Q: What does r²SCAN give for PbCu(OH)<sub>4</sub> (P1)?
A: The formation energy from the elements is -1.0 eV per atom.

Task: estimate the r²SCAN+rVV10 result for Zn4(ClO4)(NO3)7 (P3).
Answer: formation energy from the elements -0.6 eV per atom

Q: What does r²SCAN+rVV10 give for spinel cadmium aluminate (Fd-3m)?
A: The formation energy from the elements is -2.7 eV per atom.
As measured, it has a formation enthalpy of -1917 kJ/mol (298 K, Kubaschewski's thermochemical tables).

Task: estimate the r²SCAN+U result for Ac3Fe2Mo2O13 (I4/mmm).
Answer: formation energy from the elements -2.6 eV per atom

Task: estimate the r²SCAN result for Sn<sub>3</sub>WO<sub>6</sub> (R3m).
Answer: formation energy from the elements -1.6 eV per atom

Q: What does r²SCAN+rVV10 give for lead fluorosilicate (R-3m)?
A: The formation energy from the elements is -3.2 eV per atom.

Q: What does r²SCAN+rVV10 give for MgTlBi (Cmcm)?
A: The formation energy from the elements is -0.2 eV per atom.

Q: What does r²SCAN+rVV10 give for alpha-MnTe (P63/mmc)?
A: The formation energy from the elements is -0.6 eV per atom.
In the lab, it shows a formation enthalpy of -111.3 kJ/mol (NiAs type).

Q: What does r²SCAN+U+rVV10 give for NaFe<sub>2</sub>O<sub>4</sub> (P-1)?
A: The formation energy from the elements is -1.6 eV per atom.

Q: What does r²SCAN+rVV10 give for EuCl<sub>2</sub>·2H<sub>2</sub>O (C2/m)?
A: The formation energy from the elements is -1.6 eV per atom.

Q: What does PBEsol give for MnNi3Be4 (I4/mmm)?
A: The formation energy from the elements is -0.4 eV per atom.

Q: What does r²SCAN give for Cs<sub>3</sub>Co<sub>2</sub>H<sub>9</sub> (R3m)?
A: The formation energy from the elements is -0.2 eV per atom.

Q: What does r²SCAN give for LiIn<sub>3</sub>W<sub>5</sub>O<sub>20</sub> (Pc)?
A: The formation energy from the elements is -2.2 eV per atom.

Task: estimate the r²SCAN+rVV10 result for Hf2BF2 (R-3m) (no spin).
Answer: formation energy from the elements -2.3 eV per atom

Q: What does r²SCAN+rVV10 give for ZnGe<sub>5</sub>As<sub>2</sub> (P-4m2)?
A: The formation energy from the elements is -0.1 eV per atom.

Q: What does PBE give for La<sub>2</sub>SnCl<sub>2</sub> (P-3m1)?
A: The formation energy from the elements is -1.7 eV per atom.